Crystal, Space group, Case, Method, Remark, Compression modulus [GPa], observed
ZrLa4N5, No. 87, -, r2SCAN meta-GGA, -, 141, -
Sc5PBi4, No. 71, -, PET-OMat-S (machine-learned potential), -, 63, -
CsCuF6, R-3, -, PET-MAD-S 1.6 (machine-learned potential), -, 12, -
In3TiC3, No. 194, on the lattice of ScIn3C3, GGA-PBEsol, -, 106, -
Y2ScIrIn3Sn2, Amm2, -, GGA-PBEsol, -, 82, -
GaNiAgSc, No. 186, -, PET-OMat-S (machine-learned potential), -, 104, -
AgIr8, No. 139, -, SevenNet-l3i5 (machine-learned potential), -, 295, -
TaCu3S3Te, No. 160, -, GGA-PBEsol, -, 45, -
VGeO4, No. 82, -, MACE-MPA-0 (machine-learned potential), doubtful: it relaxed to a cell whose proportions differ from the given one's by over 8%, 19, -
BAl2P2As, No. 156, -, PET-MAD-S 1.6 (machine-learned potential), -, 92, -
ordered Hg0.4Zn0.6S, No. 160, -, Stillinger-Weber (force field), -, 87, -
Pb2ZnRh4Fe, No. 123, -, MACE-MPA-0 (machine-learned potential), -, 150, -
Ga2Sb2Se3Te3, No. 10, -, r2SCAN+D3(BJ), -, 33, -
cadmium aluminum oxide (CdAl2O4), No. 111, on the lattice of CdGa2O4, r2SCAN meta-GGA, -, 87, -
AgPt2Mg6, No. 164, -, GGA-PBEsol, -, 75, -
WN, Pnma, -, PET-OMAD-S (machine-learned potential), -, 345, WN (P-6m2): bulk modulus = 383 GPa
W3Se4, No. 176, -, GGA-PBEsol, -, 78, -
Ag7Ni, No. 225, -, r2SCAN meta-GGA, -, 114, -
CoF3, Pm-3m, -, r2SCAN meta-GGA, doubtful, 118, -
CsNiIrCl6, P312, -, SevenNet-l3i5+D3(BJ) (machine-learned potential), -, 24, -
SnAu2Sb, No. 187, -, PET-OMat-S (machine-learned potential), -, 75, -
V2RbS2O, No. 123, on the lattice of CsV2S2O, MACE-MPA-0 (machine-learned potential), -, 28, -
In4Pt, No. 229, -, GGA-PBEsol, -, 70, -
TiHfP, No. 189, -, GGA-PBEsol, -, 176, -
ZrBa2O2Se2, No. 139, -, SevenNet-0 (machine-learned potential), -, 57, -
TiZnCd2, P4/mmm, on the lattice of TiZnIn2, SevenNet-l3i5 (machine-learned potential), -, 58, -
Pt5ScAs, No. 123, -, GGA-PBEsol, -, 216, -
Hf2MnIr2NiAl2, P-4m2, -, PET-OMat-S (machine-learned potential), -, 183, -
MgHfRh4Zn2, P4/mmm, -, PET-MAD-S 1.6 (machine-learned potential), -, 169, -
IrPd2, I4/mmm, on the lattice of CoPd2, GGA-PBEsol, -, 377, -
Rh4CoSi2, R-3m, -, r2SCAN meta-GGA, -, 228, -
GaMo3C2, No. 194, -, PET-OMAD-S (machine-learned potential), -, 213, -